Simulation summary

## WIn$_2$Br$_6$ (space group Fm-3m)
BEEF-vdW results
energy of formation: -0.70 eV/atom

## GaSb$_3$S$_3$Te$_3$ (space group Pm), -1.5% uniaxial strain along [010]
r²SCAN+D3(BJ) results
energy relative to the unstrained cell: 1.677 meV/atom
uniaxial stress, positive in tension: -1.289 GPa

## Au$_2$Ti (space group I4/mmm), +1.5% biaxial strain in the (110) plane, other dimensions held
SOGGA results
density of states within about 0.2 eV of the Fermi level: 0.616 states/eV per atom
mean Fermi velocity: 2.131 10⁵ m/s
spin polarisation near the Fermi level: 31.74 %
largest spin moment on one atom: 0.246 μB
energy relative to the unstrained cell: 9.480 meV/atom
mean in-plane stress, positive in tension: 6.223 GPa

## tungstic oxide (WO$_3$) (space group P4/nmm)
DFT-PBEsol results
remark: doubtful
hole mass (harmonic mean over directions): 1.650 m_e

## CaSbO3 (space group R-3)
hybrid DFT (HSE06) results
calculated smallest direct gap: 3.087 eV
median energy of the optical transitions: 7.485 eV

## PtSnZrS$_6$ (space group P3m1)
PET-MAD-S 1.6+D3(BJ) (machine-learned potential) results
energy of formation: -1.01 eV/atom

## Sc4SiGeTe2 (space group P2/m)
optB88-vdW results
remark: doubtful: it includes the strain energy of another functional's geometry
energy of formation: -1.04 eV/atom

## Ga$_2$Cd (space group I4/mmm), on the lattice of InGa2
OFR2 results
density of states within about 0.2 eV of the Fermi level: 0.404 states/eV per atom
mean Fermi velocity: 11.61 10⁵ m/s

## BaYAlO4 (space group I4mm)
SevenNet-l3i5 (machine-learned potential) results
bulk modulus: 112 GPa

## thortveitite-type magnesium diarsenate (space group C2/m)
hybrid DFT (HSE06) results
calculated band gap: 5.39 eV

## MnMgRb$_2$F$_6$ (space group P4/mmm), +1% biaxial strain in the (001) plane
hybrid DFT (HSE06) results
remark: not the ground state
lattice constant a: 5.951 Å
lattice constant c: 4.153 Å
density: 4.111 g/cm³
mean distance to the nearest neighbour: 2.230 Å
shortest distance from Mn to its first shell of neighbours: 2.076 Å
longest distance from Mn to its first shell of neighbours: 2.177 Å

## monoclinic TaBiBa$_2$O$_6$, +3% biaxial strain in the (010) plane, other dimensions held
DFT-PBEsol results
mean in-plane stress, positive in tension: 8.075 GPa

## Ca3GeO (space group Imma), +2.25% uniaxial strain along [010]
DFT-PBEsol results
calculated band gap: 0.00 eV
measured: unstrained Ca3GeO (Imma): band gap 0.8 eV (powder, diffuse reflectance)

## MnCuTl$_2$Cl$_6$ (space group C2/m), spins up-up-down
HSE12 results
remark: doubtful
energy relative to the parallel start: 74.17 meV per Mn atom

## TiSHCl (space group R3m)
DFT (LDA) results
mean electron mass: 1.52 m_e

## NiMnBaP$_2$ (space group I-4m2), +1.5% shear strain between [001] and [100]
DFT (r2SCAN) results
density of states within about 0.2 eV of the Fermi level: 0.405 states/eV per atom
energy relative to the unstrained cell: 0.679 meV/atom
shear stress: 0.794 GPa

## Mo$_2$SSe$_2$Te (space group P3m1), +1% biaxial strain in the (0001) plane
GW (G₀W₀@HSE06) results
calculated smallest direct gap: 1.018 eV

## Sn$_6$S$_5$ (space group C2/m)
PET-OMat-S (machine-learned potential) results
energy of formation: -0.31 eV/atom

## InBiSe$_2$ (space group R-3m)
hybrid DFT (HSE06) results
remark: doubtful: the k-points may have missed a band edge, or a crossing of bands
calculated band gap: 0.15 eV

## WFe$_5$Si$_4$ (space group P4/mmm)
DFT-PBEsol results
bulk modulus: 275 GPa

## PtTa2S2Se4 (space group P3m1)
r²SCAN+rVV10 results
density of states within about 0.2 eV of the Fermi level: 0.690 states/eV per atom

## VHf$_2$TiO$_8$ (space group C222), -2% biaxial strain in the (100) plane
DFT (r2SCAN) results
remark: doubtful: the cells may be in different spin or electronic states, so their differences needn't come from the stated change
shortest distance from V to its first shell of neighbours: 1.941 Å
longest distance from V to its first shell of neighbours: 1.948 Å

## Pt$_6$CrV (space group P4/mmm)
DFT-PBEsol results
energy of formation: -0.36 eV/atom

## Pd6SbTe2 (space group I4mm), at 5 GPa
hybrid DFT (HSE06) results
calculated band gap: 0.00 eV